First-principles data

Ga4Sb3P in P-43m by r²SCAN+D4 -> volume 26.1 Å³/atom
Sc3BTl in Pm-3m by DFT-PBEsol -> Poisson's ratio (Hill average) 0.215, longitudinal speed of sound in a polycrystal 5.212 km/s, transverse speed of sound in a polycrystal 3.139 km/s, elastic Debye temperature 381.3 K
zinc blende MgSe by revTPSS -> formation energy -1.32 eV/atom; vs experiment: MgSe (phase not stated): formation enthalpy = -272.9 kJ/mol
rock salt CsCl by DFT-HSE06 -> computed band gap 6.20 eV; vs experiment: CsCl (CsCl type, Pm-3m): band gap = 8.3 eV (mostly low-temperature values)
NaYO2 in R-3m by DFT-PBEsol -> volume 13.7 Å³/atom; vs experiment: NaYO2 (C2/c): volume = 13.62 Å³/atom (diffraction)
In2ScN3 in P-3m1 by DFT-PBEsol -> lowest optical phonon at the zone centre (negative if imaginary) 107.5 cm⁻¹
Ti2CuAl in I4/mmm by DFT-r2SCAN -> density of states within about 0.2 eV of the Fermi level 1.095 states/eV per atom, mean Fermi velocity 3.324 10⁵ m/s, Drude plasma energy (mean over directions) 5.114 eV, Drude plasma energy (in the basal plane) 5.430 eV, Drude plasma energy (along c) 4.416 eV, resistivity times mean free path, ρλ (mean over directions) 7.315 10⁻¹⁶ Ω m²
full-Heusler ZrNi2In by DFT-PBEsol -> density of states within about 0.2 eV of the Fermi level 0.801 states/eV per atom, mean Fermi velocity 3.373 10⁵ m/s, shear modulus (Hill average) 60.58 GPa, Young's modulus (Hill average) 161.0 GPa, elastic constant C11 212.7 GPa, elastic constant C12 129.2 GPa
ceria (CeO2), at 4 GPa by MS2 -> computed band gap 2.19 eV; vs experiment: CeO2 (Fm-3m) at ambient pressure: band gap = 3.19 eV
Heusler LuNi2Sn by DFT (LDA) -> density of states within about 0.2 eV of the Fermi level 0.619 states/eV per atom, mean Fermi velocity 4.036 10⁵ m/s
half-Heusler HfPtGe in F-43m, +2.4% uniaxial strain along [001], other dimensions held by DFT-PBE (remark: doubtful) -> mean electron effective mass 0.28 m_e
TaW2N3 in P-62m by WC -> volume 10.4 Å³/atom
TiTaGe2 in R-3m by PET-OMAD-S (machine-learned potential) -> volume 17.1 Å³/atom
AlNi in R-3m, on the lattice of AlCu by DFT-PBEsol -> net magnetic moment 0.00 μB/atom
CsCl-type MgLa by DFT-PBEsol -> electrons' mean free path at 300 K 3.764 nm
perovskite-type LaRh3B by PET-OMAD-S (machine-learned potential) -> bulk modulus 162 GPa
Al3P2As in P3m1 by PET-OMAD-S (machine-learned potential) -> bulk modulus 78 GPa
CdGeN2 in R-3m by DFT-PBEsol (remark: without LO-TO splitting) -> highest zone-center phonon frequency 595 cm-1
rock-salt CaSe in Fm-3m, at 1 GPa by PET-OMAD-S (machine-learned potential) -> volume 24.7 Å³/atom
ZnSe, +1% biaxial strain in the (001) plane by DFT-r2SCAN -> energy relative to the unstrained cell 1.221 meV/atom, mean in-plane stress, positive in tension 0.809 GPa
3C-SiC, -2.4% biaxial strain in the (001) plane by HSE06@PBE -> computed band gap 2.02 eV; vs experiment: unstrained SiC (3C, F-43m): band gap = 2.23 eV
InP, +1.5% uniaxial strain along [001] by DFT-PBEsol -> computed band gap 0.51 eV; vs experiment: unstrained InP (F-43m): band gap = 1.3 eV (300 K)
Al2BAs3 in P3m1 by PET-MAD-S 1.6 (machine-learned potential) -> volume 19.9 Å³/atom
CaPd2P2 in Fmmm by WC -> density of states within about 0.4 eV of the Fermi level 0.375 states/eV per atom
ZrTaGe2 in P4/mmm by DFT-r2SCAN -> phonon-limited resistivity at 300 K 50.3 μΩ cm
ordered Mg0.5Zn0.5S0.5Se0.5 in P3m1, -1.5% biaxial strain in the (0001) plane by PET-OMat-S (machine-learned potential) -> volume 23.0 Å³/atom
BaB6 in Pm-3m by DFT-r2SCAN -> volume 11.1 Å³/atom; vs experiment: volume = 11.11 Å³/atom (diffraction)
ilmenite CdSnO3 by DFT (LDA) -> volume 12.6 Å³/atom
marcasite RuP2 by HSEsol -> computed band gap 1.06 eV; vs experiment: optical gap = 0.8 eV (300 K, direct)
rock salt TaC, at 12 GPa by CHGNet 0.3.0 (machine-learned potential) -> volume 10.8 Å³/atom; vs experiment: TaC (Fm-3m) at ambient pressure: volume = 11.04 Å³/atom (diffraction)
cubic perovskite CsCdCl3 by GW (G0W0 from PBE) -> computed smallest direct gap 4.228 eV; vs experiment: CsCdCl3 (P63/mmc): optical gap = 4.75 eV (optical absorption)
La2O2Te in I4/mmm by PET-OMAD-S (machine-learned potential) -> volume 21.2 Å³/atom; vs experiment: volume = 22.13 Å³/atom (diffraction)